formula  symmetry  case  theory  remark  result  experimental value
lithium indium diselenide (LiInSe2)  R-3m  -  DFT-r2SCAN  -  calculated density 5.378 g/cm3; average nearest-neighbor distance 2.774 angstrom; unit-cell edge length a 3.924 angstrom; c-axis length 19.44 angstrom; avg. NN distance at the Se site (6 neighbors) 2.785 angstrom  LiInSe2 (orthorhombic, Pna21): density = 4.47 g/cm³
Pd3CuNi2In6  R-3  -  DFT-HSE06  -  softest optical mode frequency at q = 0 (negative if unstable) 41.25 cm^-1  -
InB3Sb2As2  Amm2  -  DFT-r2SCAN  -  DOS within ~0.2 eV of E_F 0.165 states/eV per atom  -
Ni3In2Ge  P6/mmm  -  DFT-r2SCAN  -  softest optical mode frequency at q = 0 (negative if unstable) -32.18 cm^-1  -
InAsS3Se  P1  -  DFT-PBEsol  doubtful  harmonic mean of the directional hole effective masses 0.952 m0  -
BaPt2As  I-42d  -3% strain along the [110] axis, no transverse cell relaxation  DFT-r2SCAN  -  softest optical mode frequency at q = 0 (negative if unstable) 14.93 cm^-1  -
TaCu3  P4/mmm  -  TM  -  DOS within ~0.4 eV of E_F 1.327 states/eV per atom  -
copper thiophosphate (Cu3PS4)  P-43m  -  PET-OMAD-S (machine-learned potential)  -  mean atomic volume 17 Å^3/atom  Cu3PS4 (Pmn21): volume = 17.52 Å³/atom (diffraction)
Sc2InAl2N5  R-3m  -  DFT-PBEsol  doubtful: the k-mesh, or the interpolation on it, may be too coarse  κ_l,avg (300 K) 11.09 W/(m·K); lattice thermal conductivity in the c direction at 300 K 6.151 W/(m·K); κ_l,avg (300 K, no isotope scattering) 11.10 W/(m·K)  -
Ta2NbW5  P-4m2  -  DFT-HSE06  without LO-TO splitting  highest-frequency Γ mode without LO–TO splitting 255 cm^-1  -
LiGaSeS  I2_12_12_1  -  DFT (LDA)  -  mean atomic volume 21 Å^3/atom  -
Pb4SnSe3Te2  R3m  -  DFT-HSE06  -  unit-cell edge length a 4.435 angstrom; c-axis length 54.60 angstrom; calculated density 7.711 g/cm3; average nearest-neighbor distance 3.080 angstrom  -
Bi2S2Se  R-3m  -  PET-OMat-S+D3(BJ) (machine-learned potential)  -  C44 17.86 GPa; Poisson's ratio from the Hill-averaged bulk and shear moduli 0.282  -
K2ZnO2  I4/mmm  -  DFT-PBEsol  -  bulk modulus B_0 33 GPa  -
Rb2AgRhH6  P-3m1  -3% biaxial strain in the (0001) plane  DFT-PBEsol  -  softest optical mode frequency at q = 0 (negative if unstable) 32.70 cm^-1; mean electronic dielectric constant ε_∞ 3.923; long-wavelength refractive index n_∞ averaged over polarisation directions 1.981; optical birefringence (extraordinary minus ordinary) 0.483  -
Zr2TaNb5S12  P1  -  TM  -  mean atomic volume 21 Å^3/atom  -